TaCu in Pm3̄m, cubic was studied in LAK, where its mean Fermi velocity ⟨vF⟩ equals 3.390 10⁵ m/s. LaTl₃ in Pm3̄m, cubic (at the lattice parameters of LaIn₃) was studied in DFT (PBEsol) (remark: doubtful), where its mean Fermi velocity ⟨vF⟩ equals 6.758 10⁵ m/s. CsCl-type CoAl (P = 5 GPa) was studied in revTPSS (remark: doubtful), where its mean Fermi velocity ⟨vF⟩ equals 3.025 10⁵ m/s. Within DFT (PBE), NaAs in P4/mmm, tetragonal (remark: doubtful) is found to have a mean Fermi velocity ⟨vF⟩ of 9.879 10⁵ m/s. Within r2SCAN meta-GGA, La₃Pb in Pm3̄m, cubic (remark: doubtful) is found to have a mean Fermi velocity ⟨vF⟩ of 3.211 10⁵ m/s. Li₂InSn in Fm3̄m, cubic was studied in r2SCAN meta-GGA (remark: doubtful), where its mean Fermi velocity ⟨vF⟩ equals 12.09 10⁵ m/s. Within DFT-LDA, CdAg₂Sn in F4̄3m, cubic is found to have a mean Fermi velocity ⟨vF⟩ of 9.815 10⁵ m/s. Within DFT-LDA, delta-TaN in Fm-3m is found to have a mean Fermi velocity ⟨vF⟩ of 10.21 10⁵ m/s. Within PBE+SOC, MgZr in P6̄m2, hexagonal (remark: doubtful) is found to have a mean Fermi velocity ⟨vF⟩ of 3.602 10⁵ m/s. simple cubic Sn was studied in WC, where its mean Fermi velocity ⟨vF⟩ equals 13.42 10⁵ m/s. Within r2SCAN meta-GGA, AuBSe₂ in P3m1, trigonal (remark: doubtful) is found to have a mean Fermi velocity ⟨vF⟩ of 7.861 10⁵ m/s. Fe₂PdNi in P4/mmm, tetragonal was studied in vdW-DF-C09 (remark: doubtful), where its mean Fermi velocity ⟨vF⟩ equals 4.831 10⁵ m/s. Within LDA (VWN), TiS₂ in P3̄m1, trigonal ((0001) in-plane biaxial strain of +2.4%, no out-of-plane cell relaxation) is found to have a mean Fermi velocity ⟨vF⟩ of 2.949 10⁵ m/s. hcp Cd in P63/mmc was studied in LAK (remark: doubtful), where its mean Fermi velocity ⟨vF⟩ equals 13.64 10⁵ m/s. Within DFT-LDA, HfN in P63/mmc (remark: doubtful) is found to have a mean Fermi velocity ⟨vF⟩ of 4.970 10⁵ m/s. Within r2SCAN+rVV10, TiNbAl2 in P4/mmm (remark: doubtful) is found to have a mean Fermi velocity ⟨vF⟩ of 4.119 10⁵ m/s. L12 CuPt₃ in Pm3̄m, cubic was studied in MS2 (remark: doubtful), where its mean Fermi velocity ⟨vF⟩ equals 4.167 10⁵ m/s. When Pd3Fe (Pm-3m) is measured, the ordered moment is 2.73 μB (ordered AuCu3 type, for Fe). Within DFT (PBE), L12 Pd₃Fe in Pm3̄m, cubic is found to have a mean Fermi velocity ⟨vF⟩ of 2.739 10⁵ m/s, a spin polarization near EF of -50.46 % and a largest on-site spin moment of 3.292 μ_B. Within revPBE, B2 CoFe in Pm-3m (remark: doubtful) is found to have a mean Fermi velocity ⟨vF⟩ of 3.568 10⁵ m/s. Within rev-vdW-DF2, GaBAsBi in R3m, rhombohedral (remark: doubtful) is found to have a mean Fermi velocity ⟨vF⟩ of 8.700 10⁵ m/s. ZrTiN2 in P-6m2 was studied in DFT (PBEsol) (remark: doubtful), where its mean Fermi velocity ⟨vF⟩ equals 4.300 10⁵ m/s. WC-type VN was studied in DFT-LDA, where its mean Fermi velocity ⟨vF⟩ equals 2.493 10⁵ m/s. BiInAsSb in R3m, rhombohedral was studied in DFT (PBE) (remark: doubtful), where its mean Fermi velocity ⟨vF⟩ equals 9.129 10⁵ m/s. Mn2STe in R-3m was studied in DFT (PBE), where its mean Fermi velocity ⟨vF⟩ equals 2.365 10⁵ m/s and its largest on-site spin moment equals 3.616 μ_B. Within revPBE, L12-ordered Fe₃Pd (remark: doubtful) is found to have a mean Fermi velocity ⟨vF⟩ of 2.722 10⁵ m/s. CoAgCu in Imm2, orthorhombic was studied in r2SCAN meta-GGA, where its mean Fermi velocity ⟨vF⟩ equals 3.988 10⁵ m/s, its spin polarization near EF equals -56.32 % and its largest on-site spin moment equals 1.833 μ_B. Within PBE+D3(BJ), VSe₂ in P3̄m1, trigonal (remark: doubtful) is found to have a mean Fermi velocity ⟨vF⟩ of 3.379 10⁵ m/s. Within DFT (PBE), PtHg in P4/mmm (remark: doubtful) is found to have a mean Fermi velocity ⟨vF⟩ of 9.921 10⁵ m/s. Within DFT (PBEsol), L12 TiPt₃ is found to have a mean Fermi velocity ⟨vF⟩ of 2.658 10⁵ m/s, a G_Hill of 125.8 GPa, a VRH Young's modulus of 326.3 GPa, a c11 of 388.1 GPa, a c12 of 207.5 GPa and a c44 of 157.1 GPa. SnGe in P63/mmc was studied in LAK, where its mean Fermi velocity ⟨vF⟩ equals 10.06 10⁵ m/s. SiGe in P6₃/mmc, hexagonal was studied in DFT (PBE), where its mean Fermi velocity ⟨vF⟩ equals 11.71 10⁵ m/s and its total-energy difference E − E_I4̄m2 equals 31.78 meV/atom. Within r2SCAN meta-GGA, HfNbN₂ in P6̄m2, hexagonal (at the lattice parameters of HfZrN₂) (remark: doubtful) is found to have a mean Fermi velocity ⟨vF⟩ of 4.191 10⁵ m/s.